Computed values

With WC+SOC, we obtain for Ca2PtSe (space group P4/mmm) a mean electron effective mass of 0.11 m_e.

Calculations on cesium magnesium iodide (CsMgI3) (space group P63/mmc) with GGA-PBEsol yield a volume of 40 Å³/atom.

Calculations on In3Ga2P3As2 (space group Imm2) (under biaxial strain of +2% in the (001) plane, other dimensions fixed) with MACE-MPA-0+D3(BJ) (machine-learned potential) (remark: without LO-TO splitting) yield a highest zone-center phonon frequency of 326 cm-1.

With HSE, we obtain for MnAlH6 (space group R-3) (remark: doubtful: it relaxed to a cell whose proportions differ from the given one's by over 8%) a lowest optical phonon at the zone centre (negative if imaginary) of 191.6 cm⁻¹.

Calculations on Zr2AuCu (space group Cmmm) with GGA-PBEsol yield a density of states within about 0.2 eV of the Fermi level of 1.001 states/eV per atom, a mean Fermi velocity of 4.946 10⁵ m/s, a Drude plasma energy (mean over directions) of 6.641 eV and a resistivity times mean free path, ρλ (mean over directions) of 6.444 10⁻¹⁶ Ω m².

With HSE, we obtain for GeSi6C (space group P3m1) a lowest optical phonon at the zone centre (negative if imaginary) of 69.66 cm⁻¹.

Calculations on BaZnAl3 (space group I-4m2) with GGA-PBEsol yield a phonon-limited resistivity at 300 K of 22 μΩ cm.

Calculations on Ba2IrNi (space group R3m) with r2SCAN+rVV10 yield a net magnetic moment of 0.2 μB/atom.

With HSE, we obtain for Be4Te3O (space group P-43m) a calculated band gap of 0.6 eV.

Calculations on SnGeSi (space group P-3m1) ((0001)-plane biaxial strain: +3%) with GGA-PBEsol yield a density of states within about 0.2 eV of the Fermi level of 0.062 states/eV per atom, an energy relative to the unstrained cell of 18.47 meV/atom and a mean in-plane stress, positive in tension of 3.788 GPa.

With LDA, we obtain for Y3PdAg2 (space group P-3m1) (lattice fixed to that of Y3PdZn2) a density of states within about 0.2 eV of the Fermi level of 0.665 states/eV per atom.

With DD-RSH-CAM, we obtain for ZnSeF (space group C2) ((001)-plane biaxial strain: +1.6%) a calculated band gap of 3.9 eV.

Calculations on WHfMo2S8 (space group P-6m2) with rVV10 (remark: without LO-TO splitting) yield a highest zone-center phonon frequency of 427 cm-1.

Calculations on BaCaAuP (space group F-43m) with TM yield a hole mass (harmonic mean over directions) of 0.274 m_e.

Calculations on magnesium boron nitride (Mg3BN3) (space group P4/mmm) ((001)-plane biaxial strain: -1%) with AK13 yield a calculated smallest direct gap of 1.871 eV.

Calculations on WCu2In (space group P4/mmm) (on the lattice of WIr2In) with GGA-PBEsol yield a mean distance to the nearest neighbour of 2.743 Å and a mean distance from the Cu site to its 12 nearest neighbours of 2.808 Å.

Calculations on Si2Se3S (space group Fmm2) with HISS (remark: doubtful: it relaxed to a cell whose proportions differ from the given one's by over 8%) yield a volume of 22 Å³/atom.

With GW (G0W0@PBEsol), we obtain for molybdenum phosphide (MoP) (space group P-6m2) (+3.6% [11-20]/[0001] shear strain) a calculated band gap of 0.0 eV. In the lab, unstrained MoP (P-6m2) shows a band gap of 0 eV (a metal, no gap).

With PET-OMat-S (machine-learned potential), we obtain for Rb4Li4Te3Se (space group I4mm) a formation energy of -1.1 eV/atom.

With HSE, we obtain for AuCuS (space group Cmcm) a formation energy of -0.2 eV/atom.

With r2SCAN+D3(BJ), we obtain for Pt2Br5ClI2 (space group Cm) (remark: doubtful) a mean electronic relative permittivity of 10.10 and a long-wavelength refractive index (mean over directions) of 3.179.

With PBEsol+D3, we obtain for LaAuS2 (space group P21/m) (uniaxial strain ∥ [100]: +3.6%, transverse dimensions constant) a calculated smallest direct gap of 1.300 eV.

Calculations on RaSnCl5F (space group Cm) with r2SCAN+SOC yield a formation energy of -2.1 eV/atom.

Calculations on NbAu (space group P21/m) with PBEsol+DMFT yield a largest lasting moment of a d shell in the paramagnet of 0.117 μB, a largest instantaneous moment of a d shell of 1.748 μB and a mass enhancement of the quasiparticles of 1.094.